First-principles data

r²SCAN predicts that HBO2 (space group C2) has a mean atomic volume of 6.9 Å3/atom. Measurements on HBO2 (P21/c) find a volume of 8.87 Å³/atom (diffraction).
r²SCAN+D4 predicts that YCBr (space group C2/m) has a mean atomic volume of 22.5 Å3/atom.